According to DFT (LDA), LaFeTe3 [Pm-3m] has a density of states within about 0.2 eV of the Fermi energy of 1.398 states/eV per atom, a spin polarization around the Fermi energy of -61.71 % and a maximum local spin moment of 1.827 Bohr magnetons. At the DFT-PBEsol level, ordered PbS0.25Te0.75 [Pm] shows a volume of 32 A^3/atom. According to MACE-MPA-0 (machine-learned potential), Mn2AlC2 [Cmmm] (remark: doubtful: it relaxed to a cell whose proportions differ from the given one's by over 8%) has a volume of 9 A^3/atom. At the DFT-PBEsol level, ordered Sc0.75Al0.25N [P-6m2] shows a volumetric mass density of 3.637 g/cm³, a mean nearest-neighbour (NN) spacing of 2.092 Å, an a of 3.626 Å, a c of 8.738 Å and a Sc-site bond length averaged over the 4 nearest neighbours of 2.112 Å. According to DFT-PBEsol, Cu3Sn [P63/mmc] has a density of states within about 0.2 eV of the Fermi energy of 0.251 states/eV per atom. At the GW (G0W0@PBE) level, ordered Ga0.5Al0.5N [P3m1] shows a calculated VBM–CBM gap of 4.1 eV. At the DFT (LDA) level, Ba2ZrTiO6 [P4/mmm] (+1% biaxial strain in the (100) plane) (remark: doubtful) shows a directional harmonic mean hole mass ⟨1/m_h*⟩⁻¹ of 1.245 m_e. At the SevenNet-0 (machine-learned potential) level, monoclinic HfO2 [P21/c] shows a Debye temperature Θ_D from the average sound velocity of 439.6 K. Experiment gives it a Debye temperature of 484 K (polycrystal, from elastic constants, from sonic-resonance elastic moduli). According to HSE06@PBE, hexagonal WO3 [P6/mmm] has a calculated VBM–CBM gap of 2.2 eV. In experiments on WO3 (hexagonal, P6/mmm), the band gap is 2.74 eV (nanostructure, UV-vis diffuse reflectance). At the RPBE level, ZrSi2O6 [C2] (-2% uniaxial strain along [100]) (remark: doubtful) shows an electron band mass of 3.88 m_e. According to LAK, LaYAl2O6 [R32] (-0.5% biaxial strain in the (0001) plane) has a strain energy E_s of 0.951 meV atom⁻¹ and a mean in-plane stress σ_∥ (positive = tensile) of -2.468 GPa. According to PBE+D3(BJ), CuSnO2 [P4mm] (remark: doubtful) has a c of 4.218 Å.